Simulation summary

Within RPBE, pyrite CoS2 is found to have a magnetic moment of 0.33 μB/atom. Measurements on CoS2 (Pa-3) find a saturation moment per atom of 0.28 μB (bulk, printed per Co atom).
Within BLYP, inyoite (CaB3O3(OH)5·4H2O) is found to have a calculated smallest direct gap of 5.01 eV.
CdMoTeO6 [P-421m] was studied in LDA, where its cell volume per atom equals 13.2 Å³ per atom. As measured, CdMoTeO6 (P-421m) has a volume of 14.07 Å³/atom (293 K, diffraction).
gupeiite (Fe3Si) was studied in PBE0, where its Debye temperature equals 508 K. In experiments on it, the Debye temperature is 437 K (calorimetric).
orthorhombic TbMnO3 was studied in vdW-DF2 (remark: in its own antiferromagnetic order; 4f moments left out), where its magnetic moment equals 0.00 μB/atom.
KSb5S8 [Pc] was studied in rVV10, where its cell volume per atom equals 26.7 Å³ per atom.
Within vdW-DF-cx, marcasite-type FeSe2 [Pnnm] is found to have an isotropic shear modulus of 99.3 GPa, an aggregate Young's modulus of 239 GPa, a ν (polycrystalline) of 0.202, a C11 of 235 GPa, a C12 of 52.4 GPa and a C13 of 96.9 GPa.
Within mTASK, Ag2MoI4O14 [C2/c] (on the r2SCAN structure) is found to have a calculated electronic band gap of 2.42 eV.
Within r²SCAN+rVV10, jacobsite (MnFe2O4) is found to have a heat of formation of -1.83 eV per atom. In the lab, it shows a formation enthalpy of -1226 kJ/mol (cubic, 298 K).
Within vdW-DF2, Mg2Cu [Fddd] is found to have a cell volume per atom of 18.9 Å³ per atom. In the lab, Mg2Cu (Fddd) shows a volume of 18.22 Å³/atom (diffraction).
Within PBE+D3, LiSrAl3N4 [P-1] is found to have a cell length a of 5.819 Å, a unit cell dimension b of 7.449 Å, a c of 9.895 Å, a unit-cell parameter α of 83.51 deg, a lattice angle β of 76.79 deg and a γ of 79.55 deg.
MnGeP2 chalcopyrite (at the r²SCAN equilibrium geometry) was studied in G0W0 from r²SCAN, where its calculated smallest direct gap equals 1.95 eV.
Within HSE06, rock-salt LiBr is found to have an electronic part of the relative permittivity (ε_el) of 3.24. Experimentally, it has an electronic permittivity of 3.17.
Bi2CdS4 [C2/m] was studied in B3LYP, where its cell length a equals 13.539 Å, its unit cell dimension b equals 4.067 Å, its c equals 15.752 Å and its lattice angle β equals 115.24 deg. When it is measured, a = 13.12, b = 3.986, c = 14.623 Å (single crystal, 296.2 K, single-crystal X-ray diffraction, on the paper's own axes).
Within B3LYP, CsTmZnTe3 [Cmcm] is found to have a heat of formation of -1.32 eV per atom.
Within r²SCAN, Reuss's bound, as under hydrostatic pressure, BaZnF4 [Cmc21] is found to have an incompressibility of 58 GPa.